Ni6Co6YB6 [R-3m, rhombohedral]
functional: DFT (PBE)
maximum local spin moment: 0.130 μB

TiSiO4 [F-43m, cubic], under 5 GPa pressure
functional: B3LYP
theoretical energy band gap: 6.26 eV

IrPtGeSi [Pmn21, orthorhombic], +1% uniaxial strain parallel to [010]
functional: DFT (PBEsol)
density of states within about 0.2 eV of the Fermi energy: 0.157 states/eV per atom
elastic strain energy: 1.281 meV/atom
uniaxial stress σ (positive in tension): 2.784 GPa

γ-SnF2, under biaxial strain of +1% in the (001) plane
functional: PBE0@PBE
theoretical Eg (direct): 5.569 eV

In4PAs2Sb [P3m1]
functional: revPBE+D3(BJ)
theoretical energy band gap: 0.00 eV

SiGe [Pmna, orthorhombic], +4.5% [100]/[010] shear strain
functional: MACE-MPA-0 (machine-learned potential)
remark: without LO-TO splitting
ω_max(Γ): 419 cm-1
experimental value: Si0.5Ge0.5 (diamond-type random alloy, Fd-3m): highest zone-centre phonon 490 cm⁻¹ (film, 300 K, Raman scattering)

Fe3CrCo2O8 [R-3m, rhombohedral], under biaxial strain of +1.5% in the (0001) plane, other dimensions fixed
functional: MACE-MPA-0 (machine-learned potential)
elastic strain energy: 5.822 meV/atom
average in-plane normal stress (+ tensile, − compressive): 5.516 GPa

Ti5C2N3 [I4/mmm, tetragonal], under biaxial strain of -0.5% in the (110) plane
functional: DFT (PBE)
theoretical energy band gap: 0.00 eV

PdPtSe2S2, 2D sheet
functional: r2SCAN meta-GGA
remark: doubtful
E_vac − E_VBM: 5.91 eV

SnTl2Se3 [P-1, triclinic], at the lattice parameters of K2SnSe3
functional: HSE06@PBE
theoretical Eg (direct): 1.749 eV
experimental value: unstrained SnTl2Se3 (Pnma): band gap 1.3 eV

Ti3Al3C5 [P63/mmc]
functional: r2SCAN meta-GGA
heat of formation: -0.66 eV per atom

alpha-cristobalite SiO2
functional: DFT (PBE)
theoretical Eg (direct): 5.512 eV
experimental value: SiO2 (P42/mnm): optical gap 8.75 eV (single crystal, 290 K, optical absorption threshold)